DFT results

wurtzite MgTe (P6_3mc), +0.75% (0001) biaxial strain by PET-OMAD-S+D3(BJ) (machine-learned potential) → min. optical phonon freq. at Γ (imag. as negative) 27.31 1/cm, κl,avg (300 K) 6.732 W m⁻¹ K⁻¹, κ_lat ⊥ c at 300 K 6.522 W m⁻¹ K⁻¹, c-axis component of the lattice thermal conductivity tensor at 300 K 7.153 W m⁻¹ K⁻¹, lattice thermal conductivity (κxx + κyy + κzz)/3 at 300 K with one isotope per element 6.940 W m⁻¹ K⁻¹
SrMg4S3O2 (Cm) by mTASK → effective mass of electrons 0.44 mₑ
SrAg2Se2 (P-3m1) by PBEsol → min. optical phonon freq. at Γ (imag. as negative) 49.64 1/cm
Hf4C2SbP (P-6m2) by HSE06 (remark: without LO-TO splitting) → highest phonon wavenumber at q = 0 (without LO–TO splitting) 555 1/cm
GaAlN2 (P3m1), +1.2% (10-10) biaxial strain by LDA → theoretical band-gap energy 2.79 eV
Be3Zn2SeTe4 (R3m) by HISS+SOC → theoretical band-gap energy 2.15 eV
VCu3 (Pm-3m) by r2SCAN+SOC → net magnetic moment μ 0.83 μB per atom
Gd3ScO (Pm-3m), -2.4% (001) biaxial strain by r2SCAN (remark: not the ground state) → electronic DOS in a window of about ±0.2 eV centered on the Fermi energy 0.964 states/eV per atom, spin polarization near the Fermi level 9.18 %, highest spin magnetic moment among all atomic sites 7.272 Bohr magnetons, energy relative to the unstrained structure 9.074 meV/atom, average in-plane stress (tensile positive) -2.525 GPa
Ag2CdVTe4 (I-42m), [001] axis strained by -1.5%, remaining dimensions unchanged by r2SCAN → electronic DOS in a window of about ±0.2 eV centered on the Fermi energy 0.395 states/eV per atom, spin polarization near the Fermi level 82.61 %, highest spin magnetic moment among all atomic sites 1.598 Bohr magnetons, energy relative to the unstrained structure 1.111 meV/atom, σ_uniaxial (tensile > 0) -0.752 GPa
Ge3Se5O (P1) by SevenNet-0 (machine-learned potential) → G_Hill 11.77 GPa, polycrystalline Young's modulus (Hill) 30.54 GPa, maximum zone-centre phonon frequency ω_max of the modelled cell 673.2 1/cm, excess enthalpy over a mechanical mixture of P3121 GeO2 and P3121 GeSe2 53.79 meV/atom, isotropic Poisson ratio (VRH) 0.298, longitudinal wave velocity of the polycrystalline aggregate 3.069 km s⁻¹
Mn10PbSi (C2/m) by r2SCAN → volumetric mass density 7.033 g/cm^3, mean nearest-neighbour distance 2.700 angstrom, a-axis length 8.039 angstrom, b lattice parameter 8.038 angstrom, c 6.072 angstrom, ∠(a, c) of the conventional cell 109.2 °
Hf2TaSe3Te3 (P3m1), -4.5% biaxial strain in the (0001) plane by TM (remark: doubtful) → electronic DOS in a window of about ±0.2 eV centered on the Fermi energy 0.450 states/eV per atom
Ca2Cu2PAs (P-6m2), uniaxially strained by +0.8% along [1-100] by PBEsol → electronic DOS in a window of about ±0.2 eV centered on the Fermi energy 0.157 states/eV per atom, energy relative to the unstrained structure 0.609 meV/atom, σ_uniaxial (tensile > 0) 1.317 GPa
ScTiPd4Al2 (P4/mmm) by PBEsol → electronic DOS in a window of about ±0.2 eV centered on the Fermi energy 0.587 states/eV per atom
Cu3AsSe4 (P-43m) by PET-OMat-S (machine-learned potential) (remark: metallic, and in good metals electrons carry most of the heat; the lattice part leaves out scattering by electrons, so may be too high) → r²SCAN Wiedemann-Franz electronic thermal conductivity κel at 300 K 16.00 W m⁻¹ K⁻¹, min. optical phonon freq. at Γ (imag. as negative) 52.67 1/cm, κl,avg (300 K) 3.107 W m⁻¹ K⁻¹, lattice thermal conductivity (κxx + κyy + κzz)/3 at 300 K with one isotope per element 3.126 W m⁻¹ K⁻¹; vs observed: Cu3AsSe4 (I-42m): thermal conductivity 1.9 W/(m K) (300 K)
C3ClN (P21/m) by vdW-DF3-opt1 → directionally averaged hole effective mass (harmonic mean) 1.335 mₑ
Pd7Zn (Fm-3m) by PET-MAD-S 1.6 (machine-learned potential) → longitudinal wave velocity of the polycrystalline aggregate 4.492 km s⁻¹, polycrystalline shear wave velocity 2.027 km s⁻¹, ΘD (elastic) 278.0 K
La4Ge2Br3Cl (Cm) by r2SCAN+D3(BJ) → mean atomic volume 32.7 Å^3/atom
Ag2ZnSiSe2S2 (C2) by r2SCAN → mean atomic volume 22.4 Å^3/atom
In3AlNAs3 (Pmm2), P = 2 GPa by PET-OMat-S (machine-learned potential) (remark: without LO-TO splitting) → highest phonon wavenumber at q = 0 (without LO–TO splitting) 411 1/cm
GeSiCSn (P3m1), P = 5 GPa by PBEsol → electronic DOS in a window of about ±0.2 eV centered on the Fermi energy 0.067 states/eV per atom
WMoRu5Ag (Amm2) by r2SCAN+SOC → electronic DOS in a window of about ±0.2 eV centered on the Fermi energy 0.742 states/eV per atom
Zn3Be3Se5Te (P3m1) by PET-OMAD-S (machine-learned potential) → stiffness matrix element C44 30.67 GPa, isotropic Poisson ratio (VRH) 0.276, longitudinal wave velocity of the polycrystalline aggregate 4.706 km s⁻¹, polycrystalline shear wave velocity 2.619 km s⁻¹, ΘD (elastic) 317.4 K
Ti2HfC (P6_3/mmc) by HSE06 → incompressibility 144 GPa
In2Ga3As3P2 (R3m) by PET-OMat-S (machine-learned potential) → formation energy -0.28 eV atom⁻¹
MgScNO (P4/mmm) by r2SCAN (remark: doubtful: two programs disagree under PBEsol) → orientationally averaged electronic relative permittivity εr,∞ 6.193, n∞ (orientational average) 2.489
tetragonal CsO2 by MS-PBEl → mean atomic volume 25.7 Å^3/atom; vs observed: volume 24.55 Å³/atom (diffraction)
GaAl3N2As2 (Cm) by HSEsol (remark: doubtful) → theoretical band-gap energy 0.36 eV
BiInSb2S6 (R3m) by r2SCAN+D3(BJ)-ATM → formation energy -0.47 eV atom⁻¹
RuCo2NiSi8 (P4/mmm) by PBEsol → incompressibility 186 GPa
MgHfIrGa (F-43m) by SCAN → electronic DOS in a window of about ±0.2 eV centered on the Fermi energy 0.385 states/eV per atom, mean Fermi speed 4.811 10⁵ m/s
Ir2PdGe3 (P4/mmm) by HSE06 → theoretical band-gap energy 0.00 eV